Calculated properties

Task: estimate the hybrid DFT (HSE06) result for barium arsenide (BaAs) in No. 187 (on the lattice of BaSb).
Answer: calculated smallest direct gap 1.076 eV

Task: estimate the vdW-DF2 result for Sn₂Ge₃SSe₄ in No. 160 (remark: doubtful: it relaxed to a cell whose proportions differ from the given one's by over 8%).
Answer: calculated smallest direct gap 0.864 eV

Q: What does PBE0-1/3 give for LiThNSe in No. 166?
A: The calculated smallest direct gap is 4.159 eV, the shear modulus (Hill average) is 48.94 GPa, the Young's modulus (Hill average) is 123.0 GPa, the elastic constant C11 is 162.2 GPa, the elastic constant C12 is 68.69 GPa and the elastic constant C13 is 44.34 GPa.

Task: estimate the r2SCANh+SOC result for Al₂IClBr₄ in No. 1.
Answer: calculated smallest direct gap 4.297 eV

Q: What does GW (G0W0 from HSE06) give for tin mercury sulfide (SnHgS₂) in No. 156?
A: The calculated smallest direct gap is 1.983 eV.

Task: estimate the evGW0@r2SCAN result for CaGe₃S₄ in No. 6 (+2.4% biaxial strain in the (010) plane, other dimensions held).
Answer: calculated smallest direct gap 1.239 eV

Q: What does TM give for zinc cadmium selenide (ZnCd₄Se₅) in No. 160?
A: The calculated smallest direct gap is 0.789 eV.

Q: What does DFT (r2SCAN) give for Pb₂Mg₂STe₂Se in No. 38?
A: The calculated smallest direct gap is 1.022 eV.

Q: What does DFT (PBEsol) give for thallium potassium mercury telluride (TlKHgTe) in No. 216?
A: The calculated smallest direct gap is 1.123 eV.

Task: estimate the PBEsol+D3(BJ) result for orthorhombic SiSe2 in Ibam (at 0.5 GPa).
Answer: calculated smallest direct gap 1.821 eV

Q: What does DD-r2SCANH give for cadmium aluminum sulfide (CdAl₂S₄) in No. 82 (on the lattice of CdAl2Se4)?
A: The calculated smallest direct gap is 4.323 eV.
Experiment gives unstrained CdAl2S4 (tetragonal, I-4) a band gap of 4.2 eV (approximate).

Task: estimate the hybrid DFT (HSE06) result for Ag₃PS₄ in No. 31 (+1% biaxial strain in the (001) plane).
Answer: calculated smallest direct gap 2.196 eV, energy relative to the unstrained cell 0.985 meV/atom and mean in-plane stress, positive in tension 0.718 GPa
Experimentally, unstrained Ag3PS4 (Pmn21) has an optical gap of 2.43 eV (at room temperature, by diffuse reflectance).